compound	symmetry	case	theory	remark	bulk modulus [GPa]	experimental value
In2GaAl3Sb6	Cm	-	MACE-MPA-0 (machine-learned potential)	-	47	-
monoclinic BiSbS3	P21/m	-	PBE+D3(BJ)	-	33	-
tetragonal PbYPS	P4/mmm	-	SevenNet-0 (machine-learned potential)	-	71	-
rhombohedral ordered Hf0.4Zr0.6Se2	R-3m	-	MACE-MPA-0 (machine-learned potential)	-	84	-
trigonal Mg2CaSb2	P-3m1	using the CaMg2Bi2 cell parameters	r²SCAN+D4	-	35	-
rock salt zinc oxide	Fm-3m	-	PET-OMat-S (machine-learned potential)	-	160	bulk modulus = 191 GPa (powder, 300 K, X-ray P-V-T Birch-Murnaghan fit)
orthorhombic AlTa	Cmmm	-	PET-OMAD-S (machine-learned potential)	doubtful: it relaxed to a cell whose proportions differ from the given one's by over 8%	159	-
cubic NbTi3N4	Pm-3m	-	SevenNet-l3i5 (machine-learned potential)	-	301	-